rev-vdW-DF2 predicts that Hf1 Se3 Te1 Ti1 [P2_1/m] has a mean density of states in a window of roughly ±0.4 eV centred on E_F of 0.343 states/eV per atom. PET-OMat-S (machine-learned potential) predicts that Ge1 Si2 Sn5 [Cm] (remark: without LO-TO splitting) has a maximum zone-center phonon frequency (no LO-TO splitting) of 314 1/cm. DFT-PBEsol predicts that Cs1 F6 Rb2 Sc1 [I4/m] (under biaxial strain of -2.4% in the (110) plane) has a calculated smallest direct gap of 6.368 eV. In the lab, Mg1 O3 Ti1 (geikielite, R-3) at ambient pressure shows a band gap of 3.7 eV. DFT-HSE06 predicts that Mg1 O3 Ti1 [P4mm] (at 2.5 gigapascals) has a calculated VBM–CBM gap of 4.69 eV. PET-OMAD-S (machine-learned potential) predicts that Al3 As1 Ga1 Sb3 [Cm] (under biaxial strain of -2% in the (100) plane) has a cell volume per atom of 26.6 Å^3/atom. SCAN gives a 2D sheet of Hf2 S8 Sn1 Ti1 an electron affinity (EA) of 5.69 eV. In the lab, Ba1 Pd5 (P6/mmm) shows a density of 9.66 g/cm³ (CaCu5 type, X-ray density, X-ray powder diffraction) and a = 5.503, c = 4.351 Å (powder X-ray diffraction). DFT (LDA) predicts that Ba1 Pd5 [P6/mmm] has a ρ_calc of 10.13 g/cm³, an average distance from each atom to its closest neighbor of 2.738 Å, a unit cell dimension a of 5.434 Å, a unit cell dimension c of 4.293 Å and a ⟨d_NN⟩ (Ba site, 18-fold coordination) of 3.354 Å. DFT-PBE gives Li1 Mn1 O2 [C2/m] (at 10 gigapascals) a calculated VBM–CBM gap of 0.00 eV. HSE06@PBE gives Ga1 In3 S4 [Pm] a calculated smallest direct gap of 1.666 eV. MACE-MPA-0 (machine-learned potential) gives Mn3 Na2 O8 V1 [R-3m] a cell volume per atom of 11.9 Å^3/atom. DFT-PBEsol predicts that Mg1 O3 Zn2 [C2/m] has a cell volume per atom of 9.6 Å^3/atom. MACE-MPA-0 (machine-learned potential) gives ZrV4N5 [R-3m] a frequency of the lowest Γ-point optical mode (negative values denote imaginary frequencies) of 83.51 1/cm.